According to DFT-LDA, rutile SnO2 (P4_2/mnm) has an arithmetic mean of the Voigt and Reuss shear moduli of 94.55 GPa, an isotropic Young's modulus in the Voigt–Reuss–Hill (VRH) scheme of 244.2 GPa, an elastic stiffness constant C11 of 236.0 GPa, an elastic stiffness constant C12 of 171.0 GPa, an elastic stiffness constant C13 of 138.2 GPa and an elastic stiffness constant C33 of 422.1 GPa. Experimentally, it has a shear modulus of 101.8 GPa (rutile), a Young's modulus of 262 GPa (single crystal, Voigt-Reuss-Hill average of ultrasonic elastic constants), a C11 of 261.7 GPa (cassiterite (rutile structure), 298 K), a C12 of 177.2 GPa (single crystal), a C13 of 155.5 GPa (single crystal) and a C33 of 449 GPa (single crystal, ultrasonic pulse superposition).
According to PET-MAD-S 1.6 (machine-learned potential), cesium cadmium lead fluoride (Cs2CdPbF6) (R-3m) (superlattice with a 2 + 2 repeat) has an arithmetic mean of the Voigt and Reuss shear moduli of 21.21 GPa, an isotropic Young's modulus in the Voigt–Reuss–Hill (VRH) scheme of 55.89 GPa, a polycrystalline Poisson's ratio ν (Hill average) of 0.318, a longitudinal acoustic velocity (polycrystalline average) of 3.697 km s⁻¹, an aggregate shear-wave velocity VS of 1.912 km s⁻¹ and a Debye temperature from elastic wave velocities of 234.7 K.
At the MACE-MPA-0 (machine-learned potential) level, the Fe-Pd-Pt-Ni compound Fe2PdPtNi4 (Pmm2) (superlattice with a 1 + 1 repeat) shows an arithmetic mean of the Voigt and Reuss shear moduli of 90.69 GPa, an isotropic Young's modulus in the Voigt–Reuss–Hill (VRH) scheme of 236.3 GPa, a highest zone-center phonon frequency of the computed cell of 246.9 cm-1, a polycrystalline Poisson's ratio ν (Hill average) of 0.303, a longitudinal acoustic velocity (polycrystalline average) of 5.453 km s⁻¹ and an aggregate shear-wave velocity VS of 2.901 km s⁻¹.
According to PET-OMat-S (machine-learned potential), GeSi2 (I4_1/amd) has an arithmetic mean of the Voigt and Reuss shear moduli of 55.69 GPa, an isotropic Young's modulus in the Voigt–Reuss–Hill (VRH) scheme of 134.3 GPa, an elastic stiffness constant C11 of 159.3 GPa, an elastic stiffness constant C12 of 21.56 GPa, an elastic stiffness constant C13 of 48.09 GPa and an elastic stiffness constant C33 of 130.8 GPa.
According to PET-MAD-S 1.6 (machine-learned potential), vanadium gallium phosphide (V2GaP) (P6_3/mmc) has an arithmetic mean of the Voigt and Reuss shear moduli of 78.77 GPa, an isotropic Young's modulus in the Voigt–Reuss–Hill (VRH) scheme of 198.4 GPa, an elastic stiffness constant C11 of 222.2 GPa, an elastic stiffness constant C12 of 91.66 GPa, an elastic stiffness constant C13 of 109.6 GPa and an elastic stiffness constant C33 of 175.8 GPa.
According to MACE-MPA-0 (machine-learned potential), Hf3CN (R32) has an arithmetic mean of the Voigt and Reuss shear moduli of 103.9 GPa, an isotropic Young's modulus in the Voigt–Reuss–Hill (VRH) scheme of 269.4 GPa, an elastic stiffness constant C11 of 371.1 GPa, an elastic stiffness constant C12 of 152.5 GPa, an elastic stiffness constant C13 of 135.1 GPa and an elastic stiffness constant C33 of 400.7 GPa.
At the PET-OMat-S (machine-learned potential) level, manganese cobalt nickel silicide (Mn2CoNiSi2) (P-6m2) (superlattice with a 1 + 1 repeat) shows an arithmetic mean of the Voigt and Reuss shear moduli of 80.37 GPa, an isotropic Young's modulus in the Voigt–Reuss–Hill (VRH) scheme of 210.4 GPa and a highest zone-center phonon frequency of the computed cell of 392.5 cm-1.
According to PET-OMat-S (machine-learned potential), PtMnTeSe (Pmma) (superlattice with a 1 + 1 repeat) (remark: not the ground state; doubtful: it relaxed to a cell whose proportions differ from the given one's by over 8%) has an arithmetic mean of the Voigt and Reuss shear moduli of 18.97 GPa, an isotropic Young's modulus in the Voigt–Reuss–Hill (VRH) scheme of 47.93 GPa and a highest zone-center phonon frequency of the computed cell of 235.3 cm-1.
At the PET-OMat-S (machine-learned potential) level, Co2NiPtSi4 (Pmm2) (1 + 1 superlattice) shows an arithmetic mean of the Voigt and Reuss shear moduli of 60.75 GPa, an isotropic Young's modulus in the Voigt–Reuss–Hill (VRH) scheme of 164.4 GPa, a polycrystalline Poisson's ratio ν (Hill average) of 0.354, a longitudinal acoustic velocity (polycrystalline average) of 5.726 km s⁻¹, an aggregate shear-wave velocity VS of 2.725 km s⁻¹ and a Debye temperature from elastic wave velocities of 395.6 K.
At the PET-MAD-S 1.6 (machine-learned potential) level, zirconium tungsten carbide (ZrWC) (P3m1) shows an arithmetic mean of the Voigt and Reuss shear moduli of 61.49 GPa, an isotropic Young's modulus in the Voigt–Reuss–Hill (VRH) scheme of 168.1 GPa, an elastic stiffness constant C11 of 383.0 GPa, an elastic stiffness constant C12 of 110.3 GPa, an elastic stiffness constant C13 of 132.4 GPa and an elastic stiffness constant C33 of 378.9 GPa.
According to MACE-MPA-0 (machine-learned potential), CuCoAs2P2 (P-1) (superlattice with a 2 + 2 repeat) has an arithmetic mean of the Voigt and Reuss shear moduli of 44.84 GPa, an isotropic Young's modulus in the Voigt–Reuss–Hill (VRH) scheme of 117.4 GPa and a highest zone-center phonon frequency of the computed cell of 370.2 cm-1.
According to SevenNet-0+D3(BJ) (machine-learned potential), tin titanium selenide (SnTiSe4) (I-4) (remark: doubtful: it relaxed to a cell whose proportions differ from the given one's by over 8%) has an arithmetic mean of the Voigt and Reuss shear moduli of 10.48 GPa, an isotropic Young's modulus in the Voigt–Reuss–Hill (VRH) scheme of 28.05 GPa, an elastic stiffness constant C11 of 39.12 GPa, an elastic stiffness constant C12 of 24.37 GPa, an elastic stiffness constant C13 of 23.44 GPa and an elastic stiffness constant C33 of 38.71 GPa.
At the MACE-MPA-0 (machine-learned potential) level, Mn2SbAs (P-3m1) (superlattice with a 2 + 2 repeat) shows an arithmetic mean of the Voigt and Reuss shear moduli of 45.01 GPa, an isotropic Young's modulus in the Voigt–Reuss–Hill (VRH) scheme of 109.1 GPa, a polycrystalline Poisson's ratio ν (Hill average) of 0.212, a longitudinal acoustic velocity (polycrystalline average) of 4.186 km s⁻¹, an aggregate shear-wave velocity VS of 2.532 km s⁻¹ and a Debye temperature from elastic wave velocities of 317.2 K.
According to GGA-PBEsol, anatase TiO2 (I41/amd) has an arithmetic mean of the Voigt and Reuss shear moduli of 57.89 GPa, an isotropic Young's modulus in the Voigt–Reuss–Hill (VRH) scheme of 157.8 GPa, an elastic stiffness constant C11 of 356.6 GPa, an elastic stiffness constant C12 of 155.9 GPa, an elastic stiffness constant C13 of 149.8 GPa and an elastic stiffness constant C33 of 194.5 GPa. In experiments on TiO2 (rutile, P42/mnm), the shear modulus is 112.4 GPa (ultrasonic). In experiments on TiO2 (tetragonal), the Young's modulus is 280 GPa.
According to PET-OMAD-S (machine-learned potential), Nb2PSbS2 (Cm) has an arithmetic mean of the Voigt and Reuss shear moduli of 48.50 GPa, an isotropic Young's modulus in the Voigt–Reuss–Hill (VRH) scheme of 122.2 GPa, a highest zone-center phonon frequency of the computed cell of 391.5 cm-1, a polycrystalline Poisson's ratio ν (Hill average) of 0.260, a longitudinal acoustic velocity (polycrystalline average) of 5.003 km s⁻¹ and an aggregate shear-wave velocity VS of 2.849 km s⁻¹.
According to GGA-PBEsol, scandium indium nitride (ScInN2) (P3m1) (superlattice with a 1 + 1 repeat) has an arithmetic mean of the Voigt and Reuss shear moduli of 46.83 GPa, an isotropic Young's modulus in the Voigt–Reuss–Hill (VRH) scheme of 126.3 GPa, a highest zone-center phonon frequency of the computed cell of 560.3 cm-1, a polycrystalline Poisson's ratio ν (Hill average) of 0.348, a longitudinal acoustic velocity (polycrystalline average) of 6.179 km s⁻¹ and an aggregate shear-wave velocity VS of 2.980 km s⁻¹.
At the SevenNet-l3i5+D3(BJ) (machine-learned potential) level, scandium gallium indium oxide (ScGaIn2O6) (P-6m2) (superlattice with a 1 + 1 repeat) shows an arithmetic mean of the Voigt and Reuss shear moduli of 62.15 GPa, an isotropic Young's modulus in the Voigt–Reuss–Hill (VRH) scheme of 164.8 GPa, a highest zone-center phonon frequency of the computed cell of 626.4 cm-1, a polycrystalline Poisson's ratio ν (Hill average) of 0.326, a longitudinal acoustic velocity (polycrystalline average) of 6.388 km s⁻¹ and an aggregate shear-wave velocity VS of 3.247 km s⁻¹.
At the EAM (force field) level, the Fe-Ni-Pt compound Fe6NiPt (P4/mmm) (superlattice with a 1 + 1 repeat) (remark: doubtful: it relaxed to a cell whose proportions differ from the given one's by over 8%) shows an arithmetic mean of the Voigt and Reuss shear moduli of 79.43 GPa, an isotropic Young's modulus in the Voigt–Reuss–Hill (VRH) scheme of 209.5 GPa, an elastic stiffness constant C11 of 338.2 GPa, an elastic stiffness constant C12 of 84.23 GPa, an elastic stiffness constant C13 of 164.7 GPa and an elastic stiffness constant C33 of 234.6 GPa.
According to GFN1-xTB (tight binding), aluminum gallium phosphide (AlGaP2) (P-4m2) (superlattice with a 2 + 2 repeat) has an arithmetic mean of the Voigt and Reuss shear moduli of 37.65 GPa, an isotropic Young's modulus in the Voigt–Reuss–Hill (VRH) scheme of 95.70 GPa, a polycrystalline Poisson's ratio ν (Hill average) of 0.271, a HV (empirical estimate) of 5.685 GPa, a longitudinal acoustic velocity (polycrystalline average) of 6.317 km s⁻¹ and an aggregate shear-wave velocity VS of 3.541 km s⁻¹.
At the SevenNet-0 (machine-learned potential) level, Nb5TaC3N3 (P-62m) (superlattice with a 2 + 2 repeat) shows an arithmetic mean of the Voigt and Reuss shear moduli of 87.48 GPa, an isotropic Young's modulus in the Voigt–Reuss–Hill (VRH) scheme of 237.1 GPa, an elastic stiffness constant C11 of 383.7 GPa, an elastic stiffness constant C12 of 239.5 GPa, an elastic stiffness constant C13 of 195.8 GPa and an elastic stiffness constant C33 of 424.7 GPa.
At the DFT-LDA level, zinc-blende AlAs (F-43m) shows an arithmetic mean of the Voigt and Reuss shear moduli of 40.87 GPa, an isotropic Young's modulus in the Voigt–Reuss–Hill (VRH) scheme of 103.5 GPa, an elastic stiffness constant C11 of 110.5 GPa, an elastic stiffness constant C12 of 55.46 GPa, an elastic stiffness constant C44 of 53.30 GPa and a polycrystalline Poisson's ratio ν (Hill average) of 0.266. Experiment gives AlAs (F-43m) a shear modulus of 44 GPa, a Young's modulus of 116 GPa, a C11 of 120.5 GPa (cubic, 298 K), a C12 of 57.2 GPa (zinc blende, 300 K), a C44 of 59.9 GPa (zinc blende, 77 K) and a Poisson's ratio of 0.26 (zincblende).
At the PET-OMAD-S (machine-learned potential) level, yttrium scandium aluminum nitride (YScAlN3) (P2/m) (superlattice with a 1 + 1 repeat) shows an arithmetic mean of the Voigt and Reuss shear moduli of 130.6 GPa and an isotropic Young's modulus in the Voigt–Reuss–Hill (VRH) scheme of 318.6 GPa.
At the EAM (force field) level, the Ta-Mo-W compound TaMoW6 (R-3m) (superlattice with a 1 + 1 repeat) shows an arithmetic mean of the Voigt and Reuss shear moduli of 140.5 GPa, an isotropic Young's modulus in the Voigt–Reuss–Hill (VRH) scheme of 362.4 GPa, an elastic stiffness constant C11 of 476.3 GPa, an elastic stiffness constant C12 of 194.8 GPa, an elastic stiffness constant C13 of 190.3 GPa and an elastic stiffness constant C33 of 479.4 GPa.
According to PET-OMAD-S (machine-learned potential), magnesium platinum mercury silicide (MgPtHgSi) (P6_3mc) has an arithmetic mean of the Voigt and Reuss shear moduli of 42.71 GPa, an isotropic Young's modulus in the Voigt–Reuss–Hill (VRH) scheme of 113.2 GPa, an elastic stiffness constant C11 of 194.7 GPa, an elastic stiffness constant C12 of 111.4 GPa, an elastic stiffness constant C13 of 62.17 GPa and an elastic stiffness constant C33 of 141.0 GPa.
According to PET-OMat-S (machine-learned potential), GaAlBiSb (P3m1) (1 + 1 superlattice) has an arithmetic mean of the Voigt and Reuss shear moduli of 23.44 GPa, an isotropic Young's modulus in the Voigt–Reuss–Hill (VRH) scheme of 58.91 GPa, an elastic stiffness constant C11 of 73.45 GPa, an elastic stiffness constant C12 of 27.47 GPa, an elastic stiffness constant C13 of 19.00 GPa and an elastic stiffness constant C33 of 85.11 GPa.
According to PET-OMAD-S (machine-learned potential), ZrSnS3Te (P1) (1 + 1 superlattice) has an arithmetic mean of the Voigt and Reuss shear moduli of 6.31 GPa, an isotropic Young's modulus in the Voigt–Reuss–Hill (VRH) scheme of 15.90 GPa, a highest zone-center phonon frequency of the computed cell of 359.1 cm-1, a polycrystalline Poisson's ratio ν (Hill average) of 0.261, a longitudinal acoustic velocity (polycrystalline average) of 2.209 km s⁻¹ and an aggregate shear-wave velocity VS of 1.257 km s⁻¹.
According to PET-OMat-S (machine-learned potential), Mg2Cu2SnSb (Pmn21) (2 + 2 superlattice) has an arithmetic mean of the Voigt and Reuss shear moduli of 33.46 GPa, an isotropic Young's modulus in the Voigt–Reuss–Hill (VRH) scheme of 86.29 GPa, a polycrystalline Poisson's ratio ν (Hill average) of 0.289, a longitudinal acoustic velocity (polycrystalline average) of 4.441 km s⁻¹, an aggregate shear-wave velocity VS of 2.417 km s⁻¹ and a Debye temperature from elastic wave velocities of 295.2 K.
According to MACE-MPA-0 (machine-learned potential), NbTaCN (P3m1) (superlattice with a 2 + 2 repeat) has an arithmetic mean of the Voigt and Reuss shear moduli of 113.7 GPa, an isotropic Young's modulus in the Voigt–Reuss–Hill (VRH) scheme of 305.9 GPa, a highest zone-center phonon frequency of the computed cell of 549.5 cm-1, a polycrystalline Poisson's ratio ν (Hill average) of 0.345, a longitudinal acoustic velocity (polycrystalline average) of 6.601 km s⁻¹ and an aggregate shear-wave velocity VS of 3.214 km s⁻¹.
At the GFN1-xTB (tight binding) level, tin silicide (SnSi2) (I4_1/amd) shows an arithmetic mean of the Voigt and Reuss shear moduli of 31.41 GPa, an isotropic Young's modulus in the Voigt–Reuss–Hill (VRH) scheme of 82.94 GPa, an elastic stiffness constant C11 of 123.9 GPa, an elastic stiffness constant C12 of 41.90 GPa, an elastic stiffness constant C13 of 61.82 GPa and an elastic stiffness constant C33 of 113.3 GPa.
At the PET-OMAD-S (machine-learned potential) level, CdLaLiSbAs (Pmmm) (superlattice with a 1 + 1 repeat) shows an arithmetic mean of the Voigt and Reuss shear moduli of 22.23 GPa, an isotropic Young's modulus in the Voigt–Reuss–Hill (VRH) scheme of 58.35 GPa, a polycrystalline Poisson's ratio ν (Hill average) of 0.312, a longitudinal acoustic velocity (polycrystalline average) of 3.547 km s⁻¹, an aggregate shear-wave velocity VS of 1.853 km s⁻¹ and a Debye temperature from elastic wave velocities of 216.0 K.
According to SevenNet-l3i5 (machine-learned potential), Zn4S2TeSe (P-4m2) (superlattice with a 1 + 1 repeat) has an arithmetic mean of the Voigt and Reuss shear moduli of 21.19 GPa, an isotropic Young's modulus in the Voigt–Reuss–Hill (VRH) scheme of 56.81 GPa, an elastic stiffness constant C11 of 90.93 GPa, an elastic stiffness constant C12 of 33.74 GPa, an elastic stiffness constant C13 of 51.20 GPa and an elastic stiffness constant C33 of 80.03 GPa.
At the MACE-MPA-0 (machine-learned potential) level, the Fe-Cu-Ni compound Fe2CuNi (P4/mmm) shows an arithmetic mean of the Voigt and Reuss shear moduli of 71.27 GPa, an isotropic Young's modulus in the Voigt–Reuss–Hill (VRH) scheme of 188.0 GPa, an elastic stiffness constant C11 of 298.7 GPa, an elastic stiffness constant C12 of 74.70 GPa, an elastic stiffness constant C13 of 138.2 GPa and an elastic stiffness constant C33 of 260.8 GPa.